DFT results

Nb₅Mo (P4/mmm) by DFT (r2SCAN) => density of states within about 0.2 eV of the Fermi energy 1.134 states/eV per atom, Drude ħω_p (rms average over x, y and z) 7.560 eV, ħω_p,ab 7.935 eV, c-axis Drude plasma frequency 6.746 eV, ρ_0λ averaged over transport directions 5.508 10⁻¹⁶ Ω m², basal-plane ρλ 4.963 10⁻¹⁶ Ω m²
ScAuCo₄ (F4̄3m) by r2SCAN+rVV10 => density of states within about 0.2 eV of the Fermi energy 0.919 states/eV per atom, spin polarization ratio near the Fermi energy -67.15 %, largest atomic spin magnetic moment 1.844 μB
CdHgZn₂Se₄ (P3m1), applied [112̄0]–[11̄00] shear of +6.75% by r2SCAN+D3(BJ)+SOC => strain energy per atom 6.545 meV per atom, shearing stress (τ) 1.225 GPa
MgZn₂Se₃ (Imm2) by MGGAC => hole conductivity effective mass (directional harmonic mean) 0.445 mₑ
CsRbSe2 (Pmc21), on the lattice of CsRbTe2 by hybrid DFT (HSE06) => calculated lowest direct band-gap energy E_dir 2.293 eV
VW₃ (P4/mmm) by DFT-PBEsol => calculated energy band gap 0.00 eV
Zn5S3Te2 (I-4m2) by DFT (LDA) => atomic volume 21.9 Å^3/atom
LiNaMoO₄ (I4̄) by DFT-PBEsol => K_0 30 GPa
K4Ca4Bi3As (I4mm) by AM05 (remark: doubtful) => hole conductivity effective mass (directional harmonic mean) 3.810 mₑ
EuMn₂Sb₂ (P3m1) by AM05+U => atomic volume 25.4 Å^3/atom; vs lab value: EuMn2Sb2 (P-3m1): volume = 27.71 Å³/atom (diffraction)
TlAu2Sb (R-3m) by BEEF-vdW => formation energy 0.00 eV/atom
HfZr₂TiO₈ (Pm) by DFT (r2SCAN) => atomic volume 19.9 Å^3/atom
Cs₂K₂ZnP₂ (R3̄m), +0.75% biaxial strain parallel to (112̄0) by WC => atomic volume 37.6 Å^3/atom
Hf2ZrTaSe2Te6 (P1) by r2SCAN+D3(BJ) => mean Ta–neighbor distance (6 nearest neighbors) 2.752 angstrom
V2Ru (I4/mmm) by DFT (LDA) => C13 169.0 GPa, C33 468.4 GPa, C44 108.3 GPa, Poisson's ratio (Hill) 0.310, polycrystalline longitudinal sound velocity 6.932 km s⁻¹, transverse wave speed c_T in a polycrystalline solid 3.639 km s⁻¹
SnSe₂ (tin(IV) selenide) (R3̄m) by vdW-DF-cx => lowest Γ-point phonon frequency excluding acoustic modes (imaginary reported as negative) 103.4 cm⁻¹
Mg2Ta2O7 (Fd-3m) by DFT-PBEsol (remark: without LO-TO splitting) => highest-frequency Γ mode without LO–TO splitting 940 cm⁻¹
Zr₄GaC₂P (P6̄m2) by PET-OMAD-S (machine-learned potential) => atomic volume 15.9 Å^3/atom
AuInSn (Ima2) by optPBE-vdW (remark: without LO-TO splitting) => highest-frequency Γ mode without LO–TO splitting 124 cm⁻¹
Ba3SrHf2Se6S2 (C2) by DFT (r2SCAN) (remark: doubtful) => hole conductivity effective mass (directional harmonic mean) 1.546 mₑ
CdAu₅Ag₂ (Immm) by MACE-MPA-0 (machine-learned potential) => K_0 106 GPa
Ba₂InPO₆ (Fm3̄m), +1.5% biaxial strain parallel to (001) by DFT (LDA) => calculated lowest direct band-gap energy E_dir 0.314 eV
zinc-blende cadmium sulphide (F4̄3m), ε_[111] = +2.4%, uniaxial by Stillinger-Weber (force field) => atomic volume 25.2 Å^3/atom; vs lab value: unstrained CdS (F-43m): volume = 24.81 Å³/atom (diffraction)
Ru₃Al₂Sn (P3̄m1), lattice fixed to that of Fe₃Al₂Sn by hybrid DFT (HSE06) (remark: without LO-TO splitting) => highest-frequency Γ mode without LO–TO splitting 304 cm⁻¹